Computed values

* TiO2 [Pnma]: DFT-LDA (remark: doubtful: it includes the strain energy of another functional's geometry) energy difference ΔE relative to the anatase polymorph 109.1 meV atom⁻¹
* vacancy-ordered double perovskite Cs2SnCl6 [Fm-3m], +0.5% biaxial strain in the (001) plane: HSE06@PBE computed band gap 4.03 eV; vs observed: unstrained Cs2SnCl6 (vacancy-ordered double perovskite, Fm-3m): band gap 3.9 eV
* AlNiBN [P4/nmm]: r2SCAN meta-GGA electronic density of states near the Fermi level (within about 0.2 eV) 0.161 states/eV per atom
* WC-type MoC: r2SCAN meta-GGA volume per atom 10.3 Å³/atom
* Pt2Si (platinum silicide) [I4/mmm], at p = 8 GPa: DFT (PBEsol) bulk resistivity at room temperature 3.9 μΩ-cm; vs observed: Pt2Si (I4/mmm): resistivity 35.2 μΩ cm (film, 295 K, four-point probe)
* β-brass (ZnCu) [Pm-3m]: r2SCAN meta-GGA c44 98.92 GPa, direction-averaged ωp 9.892 eV, product of resistivity and electron mean free path, averaged over directions 7.101 10⁻¹⁶ Ω m², Poisson's ratio (Voigt–Reuss–Hill average) 0.361; vs observed: C44 82.4 GPa (single crystal), Poisson's ratio 0.356 (298 K, adiabatic, Hill average of single-crystal elastic constants, ultrasonic)
* zincblende CdS [F-43m]: PET-OMAD-S (machine-learned potential) bulk modulus K 60 GPa; vs observed: CdS (greenockite, P63mc): bulk modulus 62.7 GPa (single crystal, 298 K, adiabatic)
* Ag [Fm-3m], +1.5% biaxial strain in the (001) plane: SCC-DFTB (tight binding) (remark: doubtful: the k-mesh, or the interpolation on it, may be too coarse) ΔE vs. the undeformed cell -1.087 meV atom⁻¹, avg. in-plane stress (+ = tension) -0.117 GPa
* 2H-SnS2 [P-3m1], +0.75% biaxial strain in the (0001) plane: PBE+D3(BJ) polycrystalline shear modulus in the Voigt-Reuss-Hill approximation 23.18 GPa, VRH Young's modulus 57.04 GPa, c11 120.9 GPa, c12 31.04 GPa, c13 14.46 GPa
* bcc W, +1% biaxial strain parallel to (111): DFT (PBEsol) volume per atom 15.9 Å³/atom; vs observed: unstrained W (Im-3m): volume 15.85 Å³/atom (298 K, diffraction)
* intermetallic TiRu [Pm-3m], at the lattice parameters of VRu: DFT (PBEsol) electronic density of states near the Fermi level (within about 0.2 eV) 0.252 states/eV per atom, average Fermi velocity 7.945 10⁵ m/s, direction-averaged ωp 5.540 eV, product of resistivity and electron mean free path, averaged over directions 12.59 10⁻¹⁶ Ω m²
* PbF2 (lead fluoride) [Fm-3m], at p = 10 GPa: PET-OMAD-S (machine-learned potential) (remark: without LO-TO splitting) highest-frequency Γ mode without LO–TO splitting 294 cm^-1; vs observed: PbF2 (Fm-3m) at ambient pressure: highest zone-centre phonon 257 cm⁻¹ (300 K, Raman scattering)
* hexagonal Li3P [P63/mmc], (0001) in-plane biaxial strain of +2%, no out-of-plane cell relaxation: PBEsol+D3 (remark: without LO-TO splitting) highest-frequency Γ mode without LO–TO splitting 506 cm^-1
* B2 ScRu: DFT (PBEsol) bulk modulus K 157 GPa
* CaF2 [Fm-3m], -1% biaxial strain in the (001) plane: DFT-LDA hole effective mass mh* harmonically averaged over directions 1.845 m₀
* gamma-TiAl, 1/1 SL: r2SCAN meta-GGA volume per atom 16.1 Å³/atom